SnGe2Si in I-42d was studied in strained cells' levels (r2SCAN, without spin-orbit coupling), where its electrons' deformation potential equals 3.8 eV.

Cu2MgSiSe2S2 in C2, no. 5 was studied in r2SCANh, where its formation energy equals -0.78 eV per atom.

In the lab, ZnGa2GeN4 (alloy, P63mc) shows a band gap of 3.02 eV. ZnGa2GeN4 in I-42m was studied in HSE06, where its computed least direct gap equals 3.00 eV.

Within r2SCAN+rVV10, In3AsP2 in Imm2, no. 44 (temperature: 300) is found to have a lattice thermal conductivity in its best direction at 300 K by the Boltzmann equation in r2SCAN of 39.26 W/(m K), a mean lattice thermal conductivity with one isotope of each element at 300 K by the Boltzmann equation in r2SCAN of 38.85 W/(m K), a share of the heat-carrying phonons' scattering that is by four-phonon collisions at 300 K by the Boltzmann equation in r2SCAN of 29.0 %, a free path beyond which half of the heat is carried at 300 K by the Boltzmann equation in r2SCAN of 977.9 nm, a lattice thermal conductivity along a at 300 K by the Boltzmann equation in r2SCAN of 39.26 W/(m K) and a lattice thermal conductivity along b at 300 K by the Boltzmann equation in r2SCAN of 38.80 W/(m K).

K2AsS3 in C2/m was studied in r²SCAN, where its lattice thermal conductivity along a at 300 K by the Boltzmann equation in r2SCAN equals 0.80 W/(m K), its lattice thermal conductivity along b at 300 K by the Boltzmann equation in r2SCAN equals 1.04 W/(m K), its lattice thermal conductivity along c at 300 K by the Boltzmann equation in r2SCAN equals 1.01 W/(m K), its free path beyond which half of the heat is carried at 300 K by the Boltzmann equation in r2SCAN equals 11.3 nm, its mean lattice thermal conductivity with one isotope of each element at 300 K by the Boltzmann equation in r2SCAN equals 0.95 W/(m K) and its share of the heat-carrying phonons' scattering that is by four-phonon collisions at 300 K by the Boltzmann equation in r2SCAN equals 11.4 %.

Within r²SCAN, Zr2Ag in I4/mmm, no. 139 is found to have a net magnetic moment of 0.00 μB per atom.

Within HSE06 with independent particles, at long wavelengths, ordered Mg0.5Hg0.5SiP2 in I-4, no. 82 (wavelength: 1550) is found to have a long-wave refractive index by independent particles on HSE06's bands of 2.94 and a long-wave birefringence by independent particles on HSE06's bands of 0.055.

CsCr(SO4)2 in C2/m, no. 12 was studied in a symmetry test for piezoelectricity, where its largest coupling of a longitudinal thickness vibration equals 0.0 %, its largest longitudinal piezoelectric strain coefficient equals 0.0 pC/N, its size of the longitudinal piezoelectric coefficient d along c equals 0.0 pC/N, its largest longitudinal piezoelectric stress coefficient equals 0.00 C/m², its largest transverse coefficient e31,f of a clamped film equals 0.00 C/m² and its largest longitudinal piezoelectric voltage coefficient equals 0.0 mV m/N.

La6WO12 in R-3, no. 148 was studied in Boltzmann equation in r2SCAN, where its share of the lattice thermal conductivity that is tunnelling between modes at 300 K by the Boltzmann equation in r2SCAN equals 11.34 %, its ratio of the best direction's lattice thermal conductivity to the worst's at 300 K by the Boltzmann equation in r2SCAN equals 1.32, its lattice thermal conductivity in its worst direction at 300 K by the Boltzmann equation in r2SCAN equals 3.36 W/(m K), its mean width of the phonons, as a share of their frequency, in r2SCAN at 300 K equals 2.7 % and its mean lattice thermal conductivity in r2SCAN at 300 K equals 3.72 W/(m K).

Within r²SCAN, Ga4SnSb2Te in I-42m, no. 121 is found to have a lattice thermal conductivity along a at 300 K by the Boltzmann equation in r2SCAN of 14.06 W/(m K), a lattice thermal conductivity along b at 300 K by the Boltzmann equation in r2SCAN of 14.06 W/(m K), a lattice thermal conductivity along c at 300 K by the Boltzmann equation in r2SCAN of 12.49 W/(m K), a free path beyond which half of the heat is carried at 300 K by the Boltzmann equation in r2SCAN of 153.0 nm, a mean lattice thermal conductivity with one isotope of each element at 300 K by the Boltzmann equation in r2SCAN of 13.80 W/(m K) and a share of the heat-carrying phonons' scattering that is by four-phonon collisions at 300 K by the Boltzmann equation in r2SCAN of 12.0 %.

LiHf2N3 in Cmcm, no. 63 was studied in r²SCAN, where its computed band gap equals 0.94 eV.

Within r²SCAN, pyrochlore lanthanum hafnate is found to have an electronic permittivity by r2SCAN of 4.30.

La2ZnMnO6 in R-3, no. 148 was studied in r²SCAN, where its formation energy equals -2.90 eV per atom.

Within PBEsol, Ca3Zn in Cmcm, no. 63 is found to have a bulk modulus of 23 GPa.

Within r²SCAN, ZrPd6Zn in P4/mmm, no. 123 is found to have a density of 10.76 g/cm³, an energy above competing phases of 10 meV/atom, a cohesive energy of 4.58 eV/atom and a states at Fermi level of 0.53 per eV per atom.

Within r²SCAN, LiSn4Se8 in F-43m, no. 216 is found to have a formation energy of -0.54 eV per atom.

The (103) surface of SrGa2Al2 in I4/mmm was studied in r²SCAN, where its surface energy equals 0.78 J/m².

Within r2SCAN, with independent particles, V12CoGa3 in Pmmm, no. 47 is found to have a film's extinction coefficient k at 193 nm of 2.12, a film's refractive index n at 193 nm of 1.26 and a thickness for an optical density of 3 at 193 nm of 52 nm.

Within DD-r2SCANH, zinc-blende magnesium sulfide is found to have a computed band gap of 5.76 eV.

Within r²SCAN, ordered Mg0.75Zn0.25Se in P-43m, no. 215 is found to have a lattice thermal conductivity in its best direction at 300 K by the Boltzmann equation in r2SCAN of 16.26 W/(m K).

Within HSE06 with spin-orbit coupling where it matters, averaged at 300 K, over all directions, CaY2O4 in Cmce is found to have a mean hole mass in HSE06 of 2.02 mₑ.

MgCdSi2P4 in I-4 was studied in HSE06, where its computed band gap equals 2.11 eV.

Sc4C2As in Cmcm, no. 63 was studied in PBEsol, where its shear modulus equals 76 GPa and its Young's modulus equals 189 GPa.

Within r²SCAN, hafnium carbodiimide (Hf(CN2)2) in Pbcn, no. 60 is found to have a mean electron effective mass of 0.95 electron masses.

Measurements on Ag3AuTe2 (I4132) find a band gap of 0.58 eV (cubic petzite, powder, 300 K, UV-Vis-NIR diffuse reflectance) and a density of 8.92 g/cm³ (petzite). Ag3AuTe2 in I4132, no. 214 was studied in r2SCAN0, where its computed least direct gap equals 1.47 eV, its computed band gap with spin-orbit coupling equals 1.40 eV, its density equals 8.90 g/cm³ and its energy above competing phases equals -18 meV/atom.

Mn2VO5 in Pnma was studied in r²SCAN (remark: the magnetic order is undecided), where its net magnetic moment equals 0.12 μB per atom.

NaNi2IO6 in R-3, no. 148 (temperature: 300, mass of: Na, mass: 4.0) was studied in Boltzmann equation in r2SCAN+U, with Na's mass set to 4, where its mean width of the phonons, as a share of their frequency, at 300 K by the Boltzmann equation in r2SCAN+U, with one element's mass changed equals 1.98 %, its share of the lattice thermal conductivity that is tunnelling between modes at 300 K by the Boltzmann equation in r2SCAN+U, with one element's mass changed equals 2.04 %, its share of the heat-carrying phonons' scattering that is by four-phonon collisions at 300 K by the Boltzmann equation in r2SCAN+U, with one element's mass changed equals 6.5 % and its free path beyond which half of the heat is carried at 300 K by the Boltzmann equation in r2SCAN+U, with one element's mass changed equals 48.2 nm.

Within HSE06, BaGa2Se4 in P1, no. 1 is found to have a volume of 29.6 Å³ per atom.

In4BiP3 in Amm2 was studied in r2SCAN+rVV10, where its free path beyond which half of the heat is carried at 300 K by the Boltzmann equation in r2SCAN equals 40.5 nm and its share of the heat-carrying phonons' scattering that is by four-phonon collisions at 300 K by the Boltzmann equation in r2SCAN equals 22.8 %.

lithium calcium germanate (Li2CaGeO4) in I-42m, no. 121 was studied in r2SCAN+rVV10, where its highest vibration at Γ, without the longitudinal shift equals 725 cm⁻¹, its frequency of the strongest infrared line equals 510 cm⁻¹, its share of the strongest infrared line in the strength of all equals 28 %, its strength of the strongest infrared line equals 1238 km/mol per formula unit and its strength per volume of all the infrared lines equals 50.85 km/mol per Å³.

Within isotropic Eliashberg theory in r2SCAN, Pr3Pt4 in R-3, no. 148 is found to have a superconducting temperature by isotropic Eliashberg theory in r2SCAN of 0.1 K.

Within r2SCANh, Ti3Sn2O10 in Cmm2, no. 35 is found to have a formation energy of -2.73 eV per atom.